Calculated properties

compound; space group; case; lab value; theory; calculated bandgap [eV]
barium cadmium phosphide (BaCd₂P₂); #164; on the lattice of BaCd2As2; unstrained BaCd2P2 (P-3m1): band gap 1.46 eV (powder, photoluminescence); SCAN; 0.75
Ba2BiTaO6; P4/mmm; at 5 GPa; Ba2BiTaO6 (R-3): band gap 3.2 eV (film, 40 nm, optical absorption); DFT (PBEsol); 0.00